First-principles data

A Co atom occupying a Pd lattice site in SrPdAgGe₂ (I4̄m2) (1 of 5 replaced) was studied in r²SCAN, where its near-Fermi-level density of states (DOS, window half-width ≈ 0.4 eV) equals 0.430 states/eV per atom, its spin polarization near the Fermi level equals -4.50 %, its total spin moment per cell equals 1.793 μ_B and its max. atomic spin moment m_s equals 1.882 μ_B.
LiSH (Ama2) was studied in GGA-PBEsol, where its volume per atom equals 15.2 Å3/atom. Measurements on it find a volume of 15.90 Å³/atom (diffraction).
Within PET-MAD-S 1.6 (machine-learned potential), MgLu₂B₆ (P6/mmm) is found to have an elastic constant C44 of 128.7 GPa, a highest Gamma-point phonon wavenumber of the calculated cell of 650.1 cm^-1, a Poisson's ratio (Voigt–Reuss–Hill average) of 0.140, a polycrystalline longitudinal sound velocity of 6.454 km s⁻¹, a shear sound speed (polycrystalline) of 4.176 km s⁻¹ and an elastic-constant Debye temperature T_D of 620.8 K.
Within r²SCAN, Mg substituting for Si in C40 CrSi2 (P6222) (1 in 18) is found to have a substitution energy of 1.56 eV.
Within HSE, Co₃Pd₅Ni₂ (P3m1) (remark: doubtful: the cells may be in different spin or electronic states, so their differences needn't come from the stated change) is found to have a near-Fermi-level density of states (DOS, window half-width ≈ 0.4 eV) of 0.457 states/eV per atom and a spin polarization near the Fermi level of -45.81 %.
Within HSE03, the (100) surface of YbAu2Si2 (I4/mmm) (8.5 Å film) is found to have a work function Φ of 4.35 eV.
NiV₂S₄ (P1̄) was studied in HISS, where its near-Fermi-level density of states (DOS, window half-width ≈ 0.4 eV) equals 0.173 states/eV per atom.
Within HSE, a Br atom occupying a Te lattice site in Bi₂O₂Te (I4/mmm) (1 of 5 replaced) is found to have a calculated maximum gap around the Fermi energy of 0.742 eV and a calculated ε(lowest unoccupied) − ε(highest occupied) of 0.000 eV.
Co₃NiAu₂Cu₂N₂ (Fmmm) was studied in r²SCAN, where its near-Fermi-level density of states (DOS, window half-width ≈ 0.4 eV) equals 0.360 states/eV per atom, its spin polarization near the Fermi level equals -40.73 %, its max. atomic spin moment m_s equals 1.647 μ_B and its E_mix (ref. Ni₂AuCuN and Co₂AuCuN, both P4/mmm) equals -2.210 meV per atom.
the InP(110) surface (film thickness 10.4 Å) was studied in GGA-PBEsol, where its IP equals 5.19 eV. In experiments on it, the ionisation energy is 5.85 eV ((110) face, photoemission).
Within PET-MAD-S 1.6 (machine-learned potential), ScAlInTe₄ (Imma) is found to have a formation energy of -0.77 eV atom⁻¹.
Neutral Pd on the La site in La₃IrPd₂Sn₃ (P6̄2m) (calculated in a cell of 27 atoms) was studied in AM05, where its near-Fermi-level density of states (DOS, window half-width ≈ 0.4 eV) equals 0.553 states/eV per atom.